When Co2Ni2Si7Ge (Fmm2) is calculated with PET-OMat-S (machine-learned potential), the lowest optical phonon at the zone centre (negative if imaginary) is 145.5 cm⁻¹.

We ran PBEsol on Rb2PtH6 (Fm-3m) (on the lattice of Cs2PtH6) and found that its lowest optical phonon at the zone centre (negative if imaginary) is 57.63 cm⁻¹, its mean electronic relative permittivity is 2.611, its long-wavelength refractive index (mean over directions) is 1.616 and its birefringence (extraordinary less ordinary index) is 0.000.

We ran LDA on WZ InAs and found that its lowest optical phonon at the zone centre (negative if imaginary) is 38.49 cm⁻¹.

We ran PET-OMAD-S (machine-learned potential) on Sc3YAl2N6 (Cm) and found that its lowest optical phonon at the zone centre (negative if imaginary) is 122.7 cm⁻¹.

When ordered W0.5Mo0.5O2 (P-6m2) is calculated with PBE+U+D3(BJ), the lowest optical phonon at the zone centre (negative if imaginary) is 23.93 cm⁻¹.

We ran PET-OMat-S (machine-learned potential) on NiS3 (Pmmm) and found that its lowest optical phonon at the zone centre (negative if imaginary) is 137.6 cm⁻¹.

When La2NiSiTe6 (P4/mmm) is calculated with PET-OMat-S (machine-learned potential), the lowest optical phonon at the zone centre (negative if imaginary) is -108.5 cm⁻¹.

We ran PBEsol on anti-Ruddlesden–Popper Ca4Bi2O (-3% uniaxial strain along [001]) and found that its lowest optical phonon at the zone centre (negative if imaginary) is 61.57 cm⁻¹.

When O1-NiO2 (+0.75% biaxial strain in the (0001) plane) is calculated with r2SCAN+rVV10, the lowest optical phonon at the zone centre (negative if imaginary) is 529.2 cm⁻¹.

We ran PET-OMat-S (machine-learned potential) on FeTeSe (Pmn2_1) (-0.75% uniaxial strain along [010]) and found that its lowest optical phonon at the zone centre (negative if imaginary) is 114.2 cm⁻¹.

When 4H-ZnSe (P6_3mc) is calculated with PBEsol, the lowest optical phonon at the zone centre (negative if imaginary) is 43.86 cm⁻¹.

When CdTe2 (Pa-3) is calculated with MACE-MPA-0+D3(BJ) (machine-learned potential), the lowest optical phonon at the zone centre (negative if imaginary) is 20.99 cm⁻¹.

When Mg3P2 (P-3m1) is calculated with PBE, the lowest optical phonon at the zone centre (negative if imaginary) is 167.2 cm⁻¹.

When wurtzite MgTe (P63mc) (+1.5% biaxial strain in the (0001) plane, other dimensions held) is calculated with MACE-MPA-0+D3(BJ) (machine-learned potential), the lowest optical phonon at the zone centre (negative if imaginary) is 34.46 cm⁻¹.

We ran LDA on ordered Ge0.25Si0.75 (R3m) (+1.5% biaxial strain in the (0001) plane) and found that its lowest optical phonon at the zone centre (negative if imaginary) is 95.17 cm⁻¹.

We ran PBE on ideal β-cristobalite GeO2 and found that its lowest optical phonon at the zone centre (negative if imaginary) is -156.4 cm⁻¹, its mean electronic relative permittivity is 2.415, its long-wavelength refractive index (mean over directions) is 1.554 and its birefringence (extraordinary less ordinary index) is 0.000. When GeO2 (P42/mnm) is measured, the electronic permittivity is 4.4 (along c). When GeO2 (amorphous) is measured, the refractive index is 1.6176 (at 486 nm). When GeO2 (hexagonal, P3121) is measured, the size of the birefringence is 0.04.